Simulation summary

Crystal, Space group, System, measured, Functional, Remark, Result
Bi2O3 (bismuth trioxide), P-421c, (001) in-plane biaxial strain of +1%, -, SCAN, -, hole mass (harmonic mean over directions) 2.082 m_e
Zr2SnSe6, C2/m, -, -, DFT-LDA, doubtful: it includes the strain energy of another functional's geometry, formation energy -1.0 eV per atom
ordered MgSi0.5Ge0.5PAs, P1, "P1 site ordering, fraction of unlike pairs = 50%", -, PBEsol+D3(BJ), doubtful: it includes the strain energy of another functional's geometry, energy relative to the C2 order with 67% unlike pairs 3.398 meV/atom
ScBi3Sb2Se9, P3m1, -, -, DFT (r2SCAN), -, theoretical band gap 0.5 eV
LaMnAl6, P4/mmm, -, -, DFT-LDA, -, lowest optical phonon at the zone centre (negative if imaginary) 86.84 cm⁻¹
stishovite (silicon(IV) oxide), -, -, "optical gap 8.75 eV (single crystal, 290 K, optical absorption threshold)", B3PW91, -, theoretical smallest direct gap 7.534 eV
Sc4PtNi2Al, R-3m, (0001) in-plane biaxial strain of -0.5%, -, HSE12s, -, volume 17 Å³ per atom
K2ReF6 (dipotassium hexafluororhenate), P-3m1, -, -, DFT-LDA, -, magnetic moment 0.3 μB per atom
As2O3 (diarsenic trioxide), R3m, -2% uniaxial deformation along [1-100], unstrained As2O3 (P21/c): volume 15.74 Å³/atom (diffraction), HSE06+D3, -, volume 18 Å³ per atom
Ta2CrFeRu2, C2/m, +4.5% uniaxial deformation along [100], -, WC, doubtful, density of states within about 0.2 eV of the Fermi level 1.198 states/eV per atom; spin polarisation near the Fermi level -14.28 %; largest spin moment on one atom 1.930 μB
Bi2SbGaS6, R3m, -, -, r2SCAN+D3(BJ)-ATM, -, formation energy -0.5 eV per atom
MgZrPdCd, F-43m, -, -, DFT (r2SCAN), without LO-TO splitting, highest zone-center phonon 241 cm⁻¹
CrSCl, P3m1, at 2 GPa, -, rev-vdW-DF2+SOC, -, magnetic moment 1.0 μB per atom
ZrNb4N5, C2/m, -, -, DFT (PBEsol), -, volume 11 Å³ per atom
Ba2IrRuIn4, Amm2, -, -, PET-OMat-S (machine-learned potential), -, volume 27 Å³ per atom
ZnTiF6 (zinc fluorotitanate), Fm-3m, at p = 8 GPa, -, DFT (r2SCAN), -, volume 14 Å³ per atom